Calculated properties

## beta-Sn3N4 in P63/m
PET-MAD-S 1.6 (machine-learned potential) results
K0: 116 GPa
experiment: Sn3N4 (γ, spinel, Fd-3m): bulk modulus 149 GPa (equation of state)

## monoclinic Au3InBi in P2/m, ε_biax = -1% in the (001) plane
SevenNet-l3i5 (machine-learned potential) results
strain energy: 0.381 meV/atom
mean biaxial stress (tension positive): -0.269 GPa

## trigonal SiGe in P-3m1
GFN1-xTB (tight binding) results
G_VRH: 37.22 GPa
Young's modulus (Voigt–Reuss–Hill average): 95.97 GPa
elastic tensor component C11: 130.8 GPa
elastic tensor component C12: 54.19 GPa
elastic tensor component C13: 42.07 GPa

## TiMn2 Laves phase, +3% axial strain in the [1-100] direction
PET-OMAD-S (machine-learned potential) results
volume per atom: 12.3 Å³ per atom
experiment: unstrained TiMn2 (P63/mmc): volume 13.27 Å³/atom (diffraction)

## YGa2 in P6/mmm
PBEsol results
elastic tensor component C44: 62.94 GPa
Poisson's ratio (Hill): 0.209
polycrystalline longitudinal elastic wave velocity vl: 5.047 km/s
transverse sound velocity vt of the polycrystalline aggregate: 3.061 km/s
Debye temperature ΘD from the average sound velocity: 369.8 K

## orthorhombic VPt2Si3 in Pmc2_1
PBE results
DOS within ~0.4 eV of EF: 0.319 states/eV per atom

## monoclinic Cs2O6IBr in Cm
PBEsol results
remark: without LO-TO splitting
highest-frequency Γ mode without LO–TO splitting: 784 cm-1

## antifluorite Li2S in Fm-3m
PBE+D4 results
me*: 0.40 mₑ

## rhombohedral BiFeO3 in R3m
PBE results
remark: not the ground state; doubtful
electron spin polarization in an energy window around EF: -58.46 %

## L12 Fe3Ga in Pm-3m
PBEsol results
lowest zone-center optical phonon frequency (negative if imaginary): 192.7 cm-1

## orthorhombic Pb2Hg3S4Se in Imm2
PBE results
me*: 0.39 mₑ

## CaPb2Sb2 in I4/mmm, at 4 GPa
revPBE results
DOS within ~0.2 eV of EF: 0.436 states/eV per atom

## fcc Co
PBE results
DOS within ~0.2 eV of EF: 1.140 states/eV per atom
Fermi-surface average of vF: 3.850 10⁵ m/s
electron spin polarization in an energy window around EF: -73.31 %
largest local spin magnetic moment μ_spin: 1.707 Bohr magnetons
experiment: Co (cubic close-packed (fcc), nanocrystalline, Fm-3m): ordered moment 1.8 μB (film, 21.6 nm, for Co, 300 K, SQUID magnetometry)

## monoclinic NbMoN2 in Cm, under biaxial strain of +2% in the (001) plane, other dimensions fixed
PET-MAD-S 1.6 (machine-learned potential) results
strain energy: 18.24 meV/atom
mean biaxial stress (tension positive): 13.73 GPa

## tetragonal TlLiOS in P4/nmm
PBE+D3(BJ) results
crystal density: 6.804 g cm⁻³
average nearest-neighbour interatomic distance: 2.333 angstrom
length of lattice vector a: 3.935 angstrom
unit-cell parameter c: 8.175 angstrom
avg. NN distance at the Tl site (4 neighbors): 2.269 angstrom

## W in Im-3m
revPBE results
elastic tensor component C44: 139.3 GPa
Poisson's ratio (Hill): 0.294
polycrystalline longitudinal elastic wave velocity vl: 5.169 km/s
transverse sound velocity vt of the polycrystalline aggregate: 2.792 km/s
Debye temperature ΘD from the average sound velocity: 365.9 K
experiment: C44 151.4 GPa (single crystal), Poisson's ratio 0.28 (bcc), longitudinal speed of sound 5.2 km/s (298 K), transverse speed of sound 2.9 km/s, Debye temperature 400 K (calorimetric, low-temperature limit)

## orthorhombic VTa3Si4 in Pmmm
PBE results
remark: doubtful: it includes the strain energy of another functional's geometry
formation energy from the elements: -0.24 eV/atom

## WMoSe4, two-dimensional crystal
PBE results
remark: doubtful: it includes the strain energy of another functional's geometry
formation energy from the elements: -0.51 eV/atom

## cubic Ni4In5Ga3 in P-43m
AM05 results
remark: doubtful: it includes the strain energy of another functional's geometry
formation energy from the elements: -0.18 eV/atom

## orthorhombic Mg3Zn5Te8 in Pmm2, ordered, space group Pmm2, 25% unlike pairs
HSE06@PBE results
computed VBM–CBM gap: 2.30 eV

## rhombohedral Ca3PtVO6 in R-3c
r2SCAN results
largest local spin magnetic moment μ_spin: 2.520 Bohr magnetons

## hexagonal TaMoS4 in P-6m2, ε_biax = +2.4% in the (0001) plane
PBE+D3(BJ) results
out-of-plane strain normal to (0001): -0.561 %

## trigonal Mg2ZnO3 in P-3m1, ε_biax = +1% in the (0001) plane
LDA results
computed smallest valence-to-conduction band gap at the same k-point: 3.358 eV

## monoclinic MgZnW2O8 in P2
PBE results
me*: 1.72 mₑ

## orthorhombic Ga3AlAs3Sb in Pmm2
r2SCAN results
length of lattice vector a: 4.100 angstrom
unit-cell edge length b: 4.102 angstrom
unit-cell parameter c: 11.54 angstrom
crystal density: 4.986 g cm⁻³
average nearest-neighbour interatomic distance: 2.491 angstrom

## rhombohedral BiSb3Se6 in R3m
PET-OMAD-S+D3(BJ) (machine-learned potential) results
remark: without LO-TO splitting
highest-frequency Γ mode without LO–TO splitting: 211 cm-1

## TiNbN2 in P4/mmm
PBE results
volume per atom: 10.2 Å³ per atom

## rhombohedral YGaO3 in R-3c
LAK results
directionally averaged hole effective mass (harmonic mean): 1.348 mₑ

## HfWC2 in P4/mmm
PBE results
crystal density: 14.13 g cm⁻³
average nearest-neighbour interatomic distance: 2.236 angstrom

## monoclinic Al4SbPAs2 in Pm, ε_biax = -2% in the (001) plane
PBEsol results
strain energy: 9.285 meV/atom
mean biaxial stress (tension positive): -3.164 GPa

## cubic Cu2SnO4 in Fd-3m
PBEsol results
volume per atom: 11.3 Å³ per atom

## hexagonal Li3Bi in P6_3/mmc, +1.6% axial strain in the [11-20] direction
PBEsol results
computed smallest valence-to-conduction band gap at the same k-point: 0.828 eV